YAlCO in No. 186 by HSE06 → theoretical VBM–CBM gap 2.2 eV
ZnAl2Se2S2 in No. 81 by PET-OMat-S (machine-learned potential) → C44 36.42 GPa, Poisson's ratio (Voigt–Reuss–Hill average) 0.234, aggregate compressional wave velocity VP 4.678 km s⁻¹, isotropic aggregate VS 2.757 km s⁻¹, elastic Debye temperature θD 319.5 K
Ni4CuIn5 in No. 156 by PET-OMat-S (machine-learned potential) → cell volume per atom 17 Å³/atom
NbMo2CrN2 in No. 99, (001) biaxial strain, ε = +2% by r²SCAN (remark: doubtful) → cell volume per atom 12 Å³/atom
moganite (SiO2) in C2/c, +3% shear strain between [010] and [001] by BKS (force field) (remark: doubtful) → strain energy 0.830 meV per atom, shear stress component 0.729 GPa
Al6As3Sb2Bi in No. 12 by r²SCAN → mean distance between the aluminum site and the 6 closest atoms 2.775 Å
Sr2CaNAs in No. 74 by TASK → theoretical VBM–CBM gap 1.6 eV
Bi3O in P63/mcm by PBEsol → cell volume per atom 23 Å³/atom
MnPd4Pt in C2/m, +2% biaxial strain in the (001) plane by mTASK → mean density of states in a window of roughly ±0.4 eV centred on EF 0.906 states/eV per atom, highest spin moment of any atom 4.438 Bohr magnetons
cubic CdSe in No. 216 by HSE12s → me* 0.12 mₑ; vs expt.: CdSe (F-43m): electron mass = 0.119 m_e (film, doped, 10.5 nm, 4.2 K, cyclotron resonance)
C6H12N2O4 in No. 2, 4 GPa by r2SCAN+D3(BJ) (remark: doubtful: the cell isn't fully relaxed) → theoretical VBM–CBM gap 3.4 eV
PtCuNi in No. 156 by PBEsol → ΔHf 0.1 eV per atom
LaPtPdAl2 in No. 129 by PET-OMat-S (machine-learned potential) → G_Hill 16.80 GPa, isotropic Young's modulus in the Voigt–Reuss–Hill (VRH) scheme 47.81 GPa, C11 142.7 GPa, C12 76.46 GPa, C13 89.89 GPa, C33 137.2 GPa
L12 ScIr3, 2 GPa by LDA → C44 199.9 GPa, Poisson's ratio (Voigt–Reuss–Hill average) 0.298, aggregate compressional wave velocity VP 5.194 km s⁻¹, isotropic aggregate VS 2.784 km s⁻¹, elastic Debye temperature θD 380.5 K
CsHg2TlTe4 in No. 23 by PET-OMat-S (machine-learned potential) (remark: without LO-TO splitting) → highest optical phonon frequency at Γ 187 cm⁻¹
MgLi2PbS4 in No. 121 by r²SCAN → lowest optical phonon frequency at Γ (imaginary shown as negative) 95.91 cm⁻¹